DFT results

- Sc2GaN3 (I4/mmm), at 6 GPa: HSE06 calculated direct band gap 1.526 eV
- Cd4SSe2Te (I-4): r2SCAN cell volume per atom 29.4 Å³ per atom
- BrCN (Pmmn), 8 GPa: LDA (remark: without LO-TO splitting) highest optical phonon frequency at Γ 2213 cm⁻¹ [expt.: BrCN (Pmmn) at ambient pressure: highest zone-centre phonon = 2190 cm⁻¹ (polycrystal, 78 K, Raman)]
- RhRuZr₂ (Fm-3m): PET-OMAD-S (machine-learned potential) polycrystalline P-wave velocity 5.004 km/s, transverse sound velocity v_t of the polycrystalline aggregate 2.195 km/s, Debye temperature Θ_D from the average sound velocity 286.7 K
- AuLiPd₆Pt₄ (I4/mmm): r2SCAN (remark: without LO-TO splitting) highest optical phonon frequency at Γ 324 cm⁻¹
- body-centered cubic F₆S: HISS calculated direct band gap 10.76 eV
- AgBr₈CuGa₂ (C2), 6 GPa: PBEsol calculated electronic band gap 1.79 eV
- AgCuIn (I4mm), biaxial ε_∥ = -3%, (100) plane: r2SCAN calculated electronic band gap 0.00 eV
- AlGaInP₃ (P3m1), biaxial ε_∥ = +0.5%, (0001) plane: PBEsol strain energy 0.524 meV/atom, average in-plane stress (σ_xx + σ_yy)/2 (tensile > 0) 0.819 GPa
- ordered Hf₀.₂₅Ti₀.₇₅C (Cmmm), using the NbTi₃C₄ cell parameters: PBEsol electrical resistivity at 300 K 12.5 μΩ·cm
- BiCrO3 (R-3c): HSE06 (remark: not the ground state) calculated electronic band gap 2.49 eV [expt.: BiCrO3 (C2/c): band gap = 2.7 eV (approximate value)]
- Rb2PoI6 (I4/m): PBEsol static ε_r 10.3
- thortveitite-type Co₂O₇P₂: HSE06 formation enthalpy -2.12 eV per atom
- GaV (Cmcm): PBEsol DOS near E_F (about ±0.2 eV) 0.567 states/eV per atom, ⟨v_F⟩ 2.713 10⁵ m/s
- PbCrF6 (R-3): PBEsol total magnetic moment per atom 0.25 μB per atom
- KAl2F7 (Cmmm): LDA calculated direct band gap 6.690 eV